DFT results

| Formula | Space group | Case | experiment | Method | Volume [Å³/atom] |
|---|---|---|---|---|---|
| tetragonal TlInTe2 | I4/mcm | - | volume = 32.38 Å³/atom (diffraction) | PET-OMAD-S (machine-learned potential) | 32 |
| barium tin hafnium oxide (Ba3SnHf2O9) | P4/mmm | - | - | MACE-MPA-0 (machine-learned potential) | 15 |
| luzonite Ga0.75Al0.25As | P-43m | at 2 GPa | - | DFT (PBE) | 23 |
| intermetallic IrCuAl | F-43m | - | - | DFT (PBE) | 15 |
| intermetallic BiPd | Pm-3m | - | BiPd (P63/mmc): volume = 22.04 Å³/atom (diffraction) | PET-MAD-S 1.6 (machine-learned potential) | 21 |
| L12 NiPt3 | Pm-3m | - | - | DFT (PBE) | 15 |
| ordered Hf0.5Ti0.5O2 | P21 | +1.6% biaxial strain in the (001) plane | - | PET-OMat-S (machine-learned potential) | 11 |
| ordered Mg0.125Cd0.5Zn0.375O | Pm | -1.2% uniaxial strain along [001] | - | DFT (PBEsol) | 14 |
| NiCu7 | Cmmm | at 12 GPa | - | MACE-MPA-0 (machine-learned potential) | 11 |
| barium titanium vanadium oxide (Ba3Ti4V2O15) | C2 | - | - | PBE+U | 13 |
| calcium fluoride (CaF2) | Pmc21 | - | CaF2 (Fm-3m): volume = 13.59 Å³/atom (diffraction) | vdW-DF | 15 |
| cubic WO3 | - | - | WO3 (P21/c): volume = 13.24 Å³/atom (diffraction) | DFT (PBEsol) | 14 |